First-principles data

With r2SCAN meta-GGA, we obtain for Ti2Ni9Sn (space group P4/mmm) a reflectivity at 450 nm of 63 %, a reflectivity at 550 nm of 64 %, a reflectivity at 633 nm of 67 % and a reflectivity at 650 nm of 68 %.
With r2SCAN shifted to the HSE06 gap, we obtain for rhombohedral ScInS2 (space group No. 166) a theoretical absorption threshold measured from the band-gap energy of 1.53 eV, an energy at which direct absorption first reaches 10 per micrometre of 2.65 eV, a direct-transition absorption coefficient α(589 nm) of 0.00 per μm and an ideal solar cell efficiency for a 0.5 μm thick absorber with direct absorption only of 3.8 %.
With HSE06 hybrid DFT, we obtain for monoclinic CrPaSe4 (space group No. 15) a theoretical smallest valence-to-conduction band separation at the same k-point of 1.07 eV and a theoretical fundamental gap including spin–orbit effects of 0.97 eV.
Experimentally, Ni2B (I4/mcm) has a bulk modulus of 236.8 GPa (powder, high-pressure X-ray diffraction). Calculations on Ni2B (space group Fm-3m) with r2SCAN meta-GGA yield a bulk modulus B0 of 248 GPa.
Calculations on Cs5U2S4ICl8 (space group Immm) with r2SCAN+rVV10 yield an energy above the convex hull of 0.0 meV atom⁻¹, a cohesion energy of 4.03 eV atom⁻¹ and a crystal density of 4.15 g/cm3.
With r2SCAN+rVV10, we obtain for tetragonal SrHgBr4 (space group No. 88) an effective mass of electrons of 0.37 m_0.
Calculations on orthorhombic Y2Cu2Al (space group No. 71) with r2SCAN meta-GGA yield a number of 4d electrons per yttrium atom in filled states of 2.1, an EF-referenced center of mass of the occupied Y 4d partial DOS of -2.00 eV, a number of 3d electrons per copper atom in filled states of 9.7, an EF-referenced center of mass of the occupied Cu 3d partial DOS of -3.44 eV, a number of 3p electrons per aluminum atom in filled states of 2.8 and an EF-referenced center of mass of the occupied Al 3p partial DOS of -2.25 eV.
With r2SCAN+rVV10, we obtain for monoclinic AuNb2Te4 (space group No. 12) a reflectivity at 450 nm of 48 %, a reflectivity at 550 nm of 44 %, a reflectivity at 633 nm of 44 % and a reflectivity at 650 nm of 44 %.